Computed values

According to SevenNet-0+D3(BJ) (machine-learned potential), Cs2CdS2O6 [R-3m] has a C44 of 5.68 GPa, a Poisson's ratio (Hill) of 0.378, a speed of sound (longitudinal, polycrystalline) of 2.986 km s⁻¹, a polycrystalline shear wave velocity of 1.324 km s⁻¹ and an elastic-constant Debye temperature T_D of 171.9 K.
At the PET-OMat-S (machine-learned potential) level, calcite-type GaBO3 [R-3c] shows a C44 of 66.69 GPa, a Poisson's ratio (Hill) of 0.270, a speed of sound (longitudinal, polycrystalline) of 7.997 km s⁻¹, a polycrystalline shear wave velocity of 4.489 km s⁻¹ and an elastic-constant Debye temperature T_D of 716.8 K.
At the MACE-MPA-0 (machine-learned potential) level, CsSnI2Br perovskite [P4/mmm] shows a C44 of 5.05 GPa, a Poisson's ratio (Hill) of 0.302, a speed of sound (longitudinal, polycrystalline) of 2.645 km s⁻¹, a polycrystalline shear wave velocity of 1.409 km s⁻¹ and an elastic-constant Debye temperature T_D of 130.1 K.
At the rigid-ion Morse (force field) level, ZnNiTi2O6 [R3] shows a C44 of 53.89 GPa, a Poisson's ratio (Hill) of 0.301, a speed of sound (longitudinal, polycrystalline) of 7.376 km s⁻¹, a polycrystalline shear wave velocity of 3.938 km s⁻¹ and an elastic-constant Debye temperature T_D of 600.4 K.
At the PET-OMAD-S (machine-learned potential) level, LiPt6Cd [P4/mmm] shows a C44 of 94.69 GPa.
According to PET-OMat-S (machine-learned potential), SnSi2C3 [P3m1] has a C44 of 114.3 GPa, a Poisson's ratio (Hill) of 0.193, a theoretical Vickers hardness (H_v, empirical model) of 19.65 GPa, a speed of sound (longitudinal, polycrystalline) of 8.523 km s⁻¹, a polycrystalline shear wave velocity of 5.255 km s⁻¹ and an elastic-constant Debye temperature T_D of 746.0 K.
At the PET-OMAD-S+D3(BJ) (machine-learned potential) level, PbHgSeTe [P6_3mc] shows a C44 of 3.60 GPa and a Poisson's ratio (Hill) of 0.361.
At the PET-OMAD-S (machine-learned potential) level, Ge3Si [P-4m2] shows a C44 of 53.06 GPa, a Poisson's ratio (Hill) of 0.246, a theoretical Vickers hardness (H_v, empirical model) of 6.451 GPa, a speed of sound (longitudinal, polycrystalline) of 5.226 km s⁻¹, a polycrystalline shear wave velocity of 3.031 km s⁻¹ and an elastic-constant Debye temperature T_D of 357.6 K.
According to PET-MAD-S 1.6 (machine-learned potential), Al2AsSb [P-4m2] has a C44 of 43.97 GPa, a Poisson's ratio (Hill) of 0.259, a theoretical Vickers hardness (H_v, empirical model) of 5.031 GPa, a speed of sound (longitudinal, polycrystalline) of 5.073 km s⁻¹, a polycrystalline shear wave velocity of 2.893 km s⁻¹ and an elastic-constant Debye temperature T_D of 322.5 K.
At the SevenNet-l3i5 (machine-learned potential) level, NbSnO4 [R-3m] shows a C44 of 109.7 GPa, a Poisson's ratio (Hill) of 0.279, a speed of sound (longitudinal, polycrystalline) of 5.724 km s⁻¹, a polycrystalline shear wave velocity of 3.170 km s⁻¹ and an elastic-constant Debye temperature T_D of 466.4 K.
According to SevenNet-l3i5 (machine-learned potential), YScAlN3 [P3m1] has a C44 of 102.0 GPa, a Poisson's ratio (Hill) of 0.281, a speed of sound (longitudinal, polycrystalline) of 7.907 km s⁻¹, a polycrystalline shear wave velocity of 4.365 km s⁻¹ and an elastic-constant Debye temperature T_D of 640.3 K.
At the AM05 level, rock-salt zirconium(III) nitride [Fm-3m] shows a C44 of 124.8 GPa. In the lab, it shows a C44 of 138 GPa (295 K, neutron scattering).
According to MACE-MPA-0 (machine-learned potential), NbAl [P4/mmm] has a C44 of 102.8 GPa, a Poisson's ratio (Hill) of 0.391, a speed of sound (longitudinal, polycrystalline) of 6.521 km s⁻¹, a polycrystalline shear wave velocity of 2.758 km s⁻¹ and an elastic-constant Debye temperature T_D of 362.0 K.
At the MACE-MPA-0 (machine-learned potential) level, Cd6Sb3As [R-3m] shows a C44 of 6.73 GPa, a Poisson's ratio (Hill) of 0.425, a speed of sound (longitudinal, polycrystalline) of 2.613 km s⁻¹, a polycrystalline shear wave velocity of 0.941 km s⁻¹ and an elastic-constant Debye temperature T_D of 101.6 K.
At the SevenNet-l3i5 (machine-learned potential) level, Mn2Ni4HgSi [R-3m] shows a C44 of 22.78 GPa.
According to MACE-MPA-0 (machine-learned potential), TaTi2N3 [P-6m2] has a C44 of 58.02 GPa, a Poisson's ratio (Hill) of 0.315, a speed of sound (longitudinal, polycrystalline) of 7.543 km s⁻¹, a polycrystalline shear wave velocity of 3.922 km s⁻¹ and an elastic-constant Debye temperature T_D of 602.6 K.